DFT results

| Formula | Symmetry | System | measured | Theory | V/N [Å3/atom] |
|---|---|---|---|---|---|
| CoMo₃ | Immm | +0.5% [001] uniaxial strain | - | HSE06 | 14.7 |
| Zr₆N | P-31m | - | - | PBEsol | 19.9 |
| Au₂PtZn₄ | R-3m | - | - | r2SCAN | 16.2 |
| KLaGe₂O₆ | Imm2 | - | - | r2SCAN+D3(BJ) | 10.9 |
| Ag₂BaGeCl₆ | R3 | - | - | r2SCAN | 27.8 |
| RbNaAg₂Te₂ | P-3m1 | - | - | vdW-DF3-opt2 | 29.1 |
| Sn₂Ge₃C | Imm2 | - | - | PBEsol | 21.9 |
| SrB2SiO6 | R-3 | - | - | MACE-MPA-0 (machine-learned potential) | 10.4 |
| Ti₂NiAu | P4mm | (100) in-plane biaxial strain of +1.2% | - | HSEsol | 14.7 |
| SrSi₂ | P4₃32 | - | volume = 23.26 Å³/atom (diffraction) | LDA | 22.1 |
| ordered Mg₀.₇₅Zn₀.₂₅O | R-3m | -1.5% [0001] uniaxial strain | - | r2SCAN | 9.3 |
| CuScSe₂ | Pmm2 | pressurized to 0.5 GPa | - | rVV10 | 23.8 |
| Y₆C₃Se₂S | C2/m | - | - | vdW-DF3-opt1 | 19.3 |
| ordered Si₀.₃₇₅Ge₀.₆₂₅ | R3m | - | - | PBEsol | 21.7 |
| Mg4Te3O | P-43m | - | - | HSE06 | 26.2 |
| CaIrSn | P4/nmm | pressurized to 4.5 GPa | - | HSE06 | 21.9 |